{"formula": "GaTaO4", "sg": "Imm2", "xc": "DFT-PBEsol", "E_form [eV per atom]": -2.44}
{"formula": "RbScO2", "sg": "R-3m", "xc": "MS2", "calculated E_gap [eV]": 3.76}
{"formula": "MnPt2Co", "sg": "I4/mmm", "xc": "DFT-PBEsol", "remark": "not the ground state", "K0 [GPa]": 202}
{"formula": "ordered PdTe0.5Se0.5S", "sg": "P1", "xc": "DFT-r2SCAN", "maximum first-shell Te–neighbour separation r_max [Å]": 2.587}
{"formula": "HSbS2", "sg": "C2/m", "xc": "rev-vdW-DF2", "remark": "doubtful", "hole conductivity effective mass (directional harmonic mean) [mₑ]": 0.979}
{"formula": "BaZrO3", "sg": "I4/mcm", "case": "under +6.75% shear between [110] and [001]", "xc": "BLYP", "calculated smallest direct gap [eV]": 2.920, "experiment": "unstrained BaZrO3 (cubic perovskite, Pm-3m): smallest direct gap 4.89 eV (UV-visible transmittance)"}
{"formula": "SnPtS4", "sg": "P-4m2", "xc": "DFT-PBEsol", "average volume per atom [Å³ per atom]": 21.6}
{"formula": "MnNi2Al3", "sg": "P4/mmm", "xc": "TM", "remark": "doubtful: it includes the strain energy of another functional's geometry", "E_form [eV per atom]": -0.52}
{"formula": "HfNbPtS6", "sg": "P3m1", "xc": "vdW-DF3-opt2", "mean density of states in a window of roughly ±0.2 eV centred on EF [states/eV per atom]": 0.292}
{"formula": "CuAlO2", "sg": "Pna21", "xc": "DFT-PBEsol", "remark": "doubtful", "hole conductivity effective mass (directional harmonic mean) [mₑ]": 6.141, "experiment": "CuAlO2 (delafossite 3R, R-3m): hole mass 0.6 m_e (single crystal, in the basal plane, 300 K, ARPES)"}
{"formula": "Sr4PdAu3", "sg": "Pmm2", "case": "uniaxial strain ε = -0.75% along [001]", "xc": "DFT-r2SCAN", "strain energy per atom [meV atom⁻¹]": 0.291, "axial stress under uniaxial loading (tensile positive) [GPa]": -0.389}
{"formula": "Ca2BiTaO6", "sg": "C2/m", "xc": "DFT-r2SCAN", "conduction-band effective mass [mₑ]": 0.50}
{"formula": "Co3Ni3GeSi5", "sg": "Pmm2", "xc": "DFT-PBEsol", "E_form [eV per atom]": -0.48}
{"formula": "AuCu2GaS4", "sg": "I-42m", "case": "ε_biax = +2% in the (001) plane", "xc": "DFT-r2SCAN", "optical reflectance for 589 nm light [%]": 3.084, "refractive index n (λ = 589 nm)": 1.271, "extinction coefficient at 589 nm": 0.297, "refractive index n (λ = 193 nm)": 2.076, "extinction coefficient at 193 nm": 1.432}
{"formula": "LaSb2O4Cl", "sg": "P4/mmm", "xc": "DFT-PBEsol", "E_form [eV per atom]": -2.08}
{"formula": "MgZn5Se6", "sg": "P3m1", "xc": "DFT-PBEsol", "low-frequency dielectric constant": 9.8}
{"formula": "TaTi3C2V2", "sg": "Pmm2", "xc": "DFT-PBEsol", "average volume per atom [Å³ per atom]": 13.7}
{"formula": "Mn5Co6Ge", "sg": "Immm", "case": "uniaxial strain ε = +1% along [001]", "xc": "DFT-PBEsol", "lattice parameter along the a axis [Å]": 3.976, "cell length b [Å]": 5.611, "c [Å]": 12.07, "ρ [g/cm3]": 8.642, "avg. NN distance rNN [Å]": 2.430, "shortest bond length from Co to its first coordination sphere [Å]": 2.425}
{"formula": "SrIr2O6", "sg": "P-31m", "case": "uniaxially strained by +2.25% along [0001], zero transverse strain", "xc": "DFT-PBEsol", "total magnetic moment per atom [μ_B/atom]": 0.17}
{"formula": "Ga2In5As2Sb5", "sg": "R3m", "case": "under an applied pressure of 1 GPa", "xc": "DFT-r2SCAN", "average volume per atom [Å³ per atom]": 30.9}
{"formula": "NbV3Co4Si4", "sg": "Pm", "xc": "PET-OMat-S (machine-learned potential)", "lowest optical-branch frequency at the BZ center (negative for an imaginary mode) [1/cm]": 148.1}
{"formula": "CsAgS3", "sg": "C2/c", "case": "ε_biax = -1% in the (001) plane", "xc": "evGW0@r²SCAN", "calculated smallest direct gap [eV]": 3.452}
{"formula": "C13H10N4O5", "sg": "C2", "xc": "PBEsol+D3(BJ)", "remark": "doubtful: it includes the strain energy of another functional's geometry", "E_form [eV per atom]": -0.19}
{"formula": "Au7Cu2", "sg": "P-31m", "xc": "SevenNet-l3i5 (machine-learned potential)", "VRH shear modulus G [GPa]": 16.28, "isotropic Young's modulus in the Voigt–Reuss–Hill (VRH) scheme [GPa]": 46.91, "c11 [GPa]": 152.5, "c12 [GPa]": 123.7, "c13 [GPa]": 116.1, "c33 [GPa]": 169.5}
{"formula": "CsKNb2O6", "sg": "Amm2", "xc": "DFT-PBEsol", "E_form [eV per atom]": -2.55}
{"formula": "VCo", "sg": "Pm-3m", "case": "uniaxial strain ε = -1.5% along [111]", "xc": "DFT-HSE06", "total magnetic moment per atom [μ_B/atom]": 1.01}
{"formula": "TaMoAuAl5", "sg": "Pmm2", "case": "ε_biax = +1% in the (100) plane, all other strains zero", "xc": "DFT-r2SCAN", "avg. NN distance rNN [Å]": 2.682, "shortest bond length from Al to its first coordination sphere [Å]": 2.677, "maximum first-shell Al–neighbour separation r_max [Å]": 3.055}
{"formula": "NaAg3HfS4", "sg": "Imm2", "xc": "DFT-HSE06", "E_form [eV per atom]": -0.84}
{"formula": "IrPt", "sg": "I41/amd", "xc": "vdW-DF2", "Debye temperature from elastic wave velocities [K]": 277.4}
{"formula": "CsAlS2", "sg": "C2/c", "case": "uniaxial strain ε = -2.25% along [010]", "xc": "DFT (LDA)", "average volume per atom [Å³ per atom]": 27.8}
{"formula": "Yb3InC", "sg": "Pm-3m", "case": "-1% uniaxial strain along [111]", "xc": "DFT-r2SCAN", "mean density of states in a window of roughly ±0.2 eV centred on EF [states/eV per atom]": 1.386, "strain energy per atom [meV atom⁻¹]": 0.474, "axial stress under uniaxial loading (tensile positive) [GPa]": -0.570}
{"formula": "ZnAl2Se4", "sg": "R-3m", "case": "ε_biax = +3% in the (0001) plane, all other strains zero", "xc": "HSE06+D3", "calculated smallest direct gap [eV]": 1.932, "hole conductivity effective mass (directional harmonic mean) [mₑ]": 0.739, "strain energy per atom [meV atom⁻¹]": 16.52, "average in-plane stress (tensile positive) [GPa]": 3.599, "experiment": "unstrained ZnAl2Se4 (I-4): band gap 3.68 eV (single crystal, 10 K, direct, from A exciton series limit, E||c, excitonic reflection spectra)"}